## CdMnTe2 (space group #25)
DFT-PBEsol results
remark: not the ground state
average volume per atom: 32.2 A^3/atom

## Ca6SeS5 (space group #12)
DFT-HSE06 results
average volume per atom: 23.6 A^3/atom

## BaClBr (space group #62)
PET-OMAD-S (machine-learned potential) results
average volume per atom: 32.4 A^3/atom

## In3AlAs4 (space group #156)
DFT (LDA) results
average volume per atom: 26.2 A^3/atom

## TiSe2 (space group P42/mnm)
DFT-PBEsol results
average volume per atom: 21.9 A^3/atom
observed: TiSe2 (P-3m1): volume 21.80 Å³/atom (diffraction)

## HfTaCd (space group #129)
GAM results
average volume per atom: 20.9 A^3/atom

## hexagonal CdSe, -1.5% uniaxial strain along [11-20]
DFT-PBEsol results
average volume per atom: 28.0 A^3/atom
observed: unstrained CdSe (P63mc): volume 28.05 Å³/atom (diffraction)

## Hf2GeN4 (space group P-3m1)
DFT-PBEsol results
average volume per atom: 13.5 A^3/atom